{"formula": "Sm2O3", "sg": "P-3m1", "case": "(0001) surface, 5.8 Å film", "experiment": "bulk Sm2O3 (cubic, Ia-3): band gap 5.0 eV", "xc": "r2SCAN meta-GGA", "calculated E_gap [eV]": 0.00}
{"formula": "Ti2Ge (1 0 1)", "sg": "I4/mcm", "case": "film 7.8 angstroms in thickness", "xc": "HISS", "calculated E_gap [eV]": 0.00}
{"formula": "TeAsI", "sg": "P21/m", "case": "sheet, 4 layers", "xc": "rMS-RPBEl", "calculated E_gap [eV]": 1.05}
{"formula": "Sc4Ru3Ga", "sg": "R-3m", "xc": "WC", "calculated E_gap [eV]": 0.00}
{"formula": "HfTaSe", "sg": "P4/nmm", "case": "sheet, 3-layer slab", "xc": "rev-vdW-DF2", "calculated E_gap [eV]": 0.00}
{"formula": "In2AsSb", "sg": "P4/nmm", "case": "(100) surface, 5.7 Å film", "experiment": "InAs0.50Sb0.50 (alloy, zinc blende, F-43m): band gap 0.11 eV (film, 5 K, magneto-infrared transmission)", "xc": "HISS", "calculated E_gap [eV]": 0.00}
{"formula": "ordered Nb3Te0.5Se0.5", "sg": "Pm-3", "xc": "WC", "calculated E_gap [eV]": 0.00}
{"formula": "Ti3Ru2Pt (1 0 1)", "sg": "P4/mmm", "case": "film 8.8 angstroms in thickness", "xc": "HISS", "calculated E_gap [eV]": 0.00}
{"formula": "CaIn2SnBi2 (1 1 0)", "sg": "Pmc2_1", "case": "film 12.7 angstroms in thickness", "xc": "HISS", "calculated E_gap [eV]": 0.00}
{"formula": "KBaHgSb", "sg": "F-43m", "xc": "HSE06 hybrid DFT", "calculated E_gap [eV]": 1.27}
{"formula": "KRhSe2 (11-20)", "sg": "P-3m1", "case": "film 9.6 angstroms in thickness", "xc": "HSE06 hybrid DFT", "calculated E_gap [eV]": 0.96}
{"formula": "CsVSSe2 (0 1 0)", "sg": "P-1", "case": "film 13.1 angstroms in thickness", "xc": "HSE12", "calculated E_gap [eV]": 2.09}
{"formula": "ScInSe2 (11-20)", "sg": "R3m", "case": "film 9.6 angstroms in thickness", "xc": "r2SCAN meta-GGA", "calculated E_gap [eV]": 1.08}
{"formula": "HfNi2Si2 (1 0 0)", "sg": "P4/nmm", "case": "film 7.4 angstroms in thickness", "xc": "HSE06 hybrid DFT", "calculated E_gap [eV]": 0.00}
{"formula": "Rh3Ga (1 1 1)", "sg": "Pm-3m", "case": "film 10.9 angstroms in thickness", "xc": "OFR2", "calculated E_gap [eV]": 0.00}
{"formula": "Au5Al", "sg": "P-62m", "case": "(10-10) surface, 17.2 Å film", "xc": "HSE12s", "calculated E_gap [eV]": 0.00}